Calculated properties

| formula | space group | system | expt. | theory | remark | total magnetic moment per atom [μ_B/atom] |
|---|---|---|---|---|---|---|
| NaMn4V3O12 | Im-3 | - | - | DFT (r2SCAN) | - | 1.00 |
| Co3FeTe8 | R-3 | - | - | DFT-PBE | - | 0.18 |
| Ga16Co3Eu4 | P4/mmm | - | - | PBE+U | - | 0.00 |
| NiCuRbF6 | C2/c | - | - | DFT (r2SCAN) | - | 0.00 |
| Co2RhMo | P3m1 | - | - | DFT-PBE | - | 0.77 |
| Zn5Ce | P6/mmm | - | - | DFT-PBE | doubtful: the pseudopotential, basis or grid may have caused an error | 0.19 |
| FePd (iron palladium) | R-3m | - | Fe0.5Pd0.5 (alloy, Fm-3m): saturation moment per atom 1.604 μB | DFT-PBEsol | - | 1.63 |
| V2AgLaO6 | P4/mmm | at p = 8 GPa | - | DFT-PBEsol | - | 0.12 |
| Mn2ZnSe4 | Fd-3m | - | - | PW91 | - | 1.13 |
| HfVCN | P4/mmm | - | - | DFT-PBE | doubtful | 0.06 |
| FeGaGe | Fddd | - | - | DFT-PBE | - | 0.41 |
| Co8W2NbTi | P3m1 | (11-20)-plane biaxial strain: +0.75% | - | DFT-PBEsol | - | 0.15 |
| Fe2AsBr | P-6m2 | at p = 5 GPa | - | DFT-PBEsol | - | 0.93 |
| MnTe | P63/mmc | +3.6% biaxial strain in the (0001) plane, other dimensions held | - | TPSS | - | 0.00 |
| Fe2LuO4 | R-3m | in the ferromagnetic phase | Fe2LuO4 (R-3m): net moment 0.414 μB/atom (a saturated moment, from the magnetisation) | HSEsol | - | 1.29 |
| Ni4PdCo5 | P3m1 | -2.25% equibiaxial strain in (0001), other strain components zero | - | DFT-PBEsol | - | 1.09 |
| CrTi3ZrN5 | I4mm | -0.8% biaxial strain in the (001) plane | - | DFT-PBEsol | - | 0.23 |
| CrTiSr2O6 | P4/mmm | - | - | RPBE | - | 0.20 |
| V2K2O3F2 | C2/m | - | - | DFT (r2SCAN) | - | 0.00 |
| ZnMnS2 | P-3m1 | - | - | DFT (r2SCAN) | not the ground state | 1.25 |
| V4AlTe8 | F-43m | on the lattice of Nb4AlTe8 | - | DFT (r2SCAN) | - | 0.54 |
| LiVS2 | P-3m1 | - | - | DFT (r2SCAN) | not the ground state | 0.50 |
| V2CrTlO8 | P21/m | - | - | PBE+U | - | 0.08 |
| FeGe2 | Fmmm | -1% biaxial strain in the (110) plane | - | RPBE | - | 0.00 |
| Y4Ni13C4 | Cmmm | - | - | DFT-PBE | - | 0.00 |
| cubic perovskite monostrontium ruthenate | - | - | SrRuO3 (orthorhombic): saturation moment per atom 0.28 μB (low temperature) | AM05 | doubtful | 0.27 |
| FeCrAs2 | Pmc21 | - | - | DFT-PBEsol | - | 0.53 |
| Sn2VS6 | P-3m1 | (0001)-plane biaxial strain: -1% | - | PBE+D3(BJ) | - | 0.11 |
| RuCoGeAl | P4mm | - | - | revPBE | - | 0.09 |
| NiCo5Ti4 | P4/mmm | - | - | DFT (r2SCAN) | - | 0.55 |
| PdFe3N | Pm-3m | (001)-plane biaxial strain: -1.5% | - | TPSS | - | 1.61 |
| Fe21W2C6 | Fm-3m | - | - | DFT-PBE | - | 1.19 |